First-principles data

With r2SCAN, we obtain for In2CuAg (Pm) a formation energy of 0.0 eV/atom.

With PBEsol, we obtain for Ag2 Au2 Mg2 Sc1 Zr1 (P$\bar{4}$m2, no. 115) a volume of 18 Å³/atom.

Calculations on Ag7Sn (Fm-3m) with r2SCAN yield a formation energy of 0.0 eV/atom.

With PBEsol+D3(BJ), we obtain for AgAlSe$_{2}$ (silver aluminum selenide) (P$\bar{4}$m2, no. 115) (-0.75% (001) biaxial strain) a volume of 23 Å³/atom. As measured, unstrained AgAlSe2 (I-42d) has a volume of 23.83 Å³/atom (diffraction).

With PBEsol, we obtain for In2PSb (R3m) (at 6 GPa) a computed band gap of 0.0 eV.

With r2SCAN, we obtain for Pd1 Pt1 Ti2 (Cmmm, no. 65) a lattice constant a of 5.649 Å, a lattice constant b of 7.697 Å, a lattice constant c of 2.818 Å, a density of 10.77 g/cm³ and a mean distance to the nearest neighbour of 2.772 Å.

Calculations on C4 Ta1 Ti1 V2 (R3m, no. 160) with SOGGA11 yield a formation energy of -0.8 eV/atom.

With HSE06, we obtain for Sc5AlN6 (Pmmm) a computed band gap of 1.2 eV.

Calculations on Be1 Mg1 S4 Zn2 (R3m, no. 160) with PET-OMAD-S (machine-learned potential) yield a shear modulus (Hill average) of 31.11 GPa, a Young's modulus (Hill average) of 81.67 GPa, an elastic constant C11 of 118.8 GPa, an elastic constant C12 of 50.21 GPa, an elastic constant C13 of 42.89 GPa and an elastic constant C33 of 145.3 GPa.

With r2SCAN+SOC, we obtain for C1 N2 Nb2 W1 (Amm2, no. 38) ([010], [001] shear strain component = +4.5%) a density of states within about 0.2 eV of the Fermi level of 0.144 states/eV per atom, an energy relative to the unstrained cell of 13.86 meV/atom and a shear stress of 9.277 GPa.

With r2SCAN, we obtain for Ba2 I6 Na1 Tl1 (R3, no. 146) (remark: without LO-TO splitting) a highest zone-center phonon of 118 cm-1.

With r2SCAN, we obtain for K1 Li1 Na1 Te4 V1 (I$\bar{4}$, no. 82) (remark: doubtful) a mean electronic relative permittivity of 7.378 and a long-wavelength refractive index (mean over directions) of 2.716.